Compound & Space group & Case & Theory & Volume [Å³ per atom] & measured \\
\hline
AgInSe$_4$Si & #82 & - & r²SCAN+rVV10 & 25.4 & - \\
CaMgPb & #62 & - & DFT (r2SCAN) & 27.8 & - \\
AsTeZr & #71 & - & r²SCAN+rVV10 & 23.8 & - \\
Ba2SnTe3 & C2/c & no spin & HSEsol & 39.2 & - \\
CuHg$_2$InS$_4$ & #82 & - & r²SCAN+rVV10 & 23.2 & - \\
T′-phase CuLa$_2$O$_4$ & - & - & DFT (r2SCAN) & 14.4 & CuLa2O4 (Cmce): volume = 13.58 Å³/atom (diffraction) \\
Na$_4$Se$_4$Si & #62 & - & DFT (r2SCAN) & 26.0 & volume = 25.83 Å³/atom (294 K, diffraction) \\
KHoO2 & R-3m & - & DFT (r2SCAN) & 15.8 & - \\
MgGeTeO6 & P42nm & - & HSEsol & 10.0 & - \\
Co$_4$Fe & #166 & - & DFT (r2SCAN) & 11.1 & - \\
CeNi4In & F-43m & - & DFT (r2SCAN) & 14.5 & - \\
FeMg$_6$O$_8$ & #225 & - & DFT (r2SCAN) & 9.8 & - \\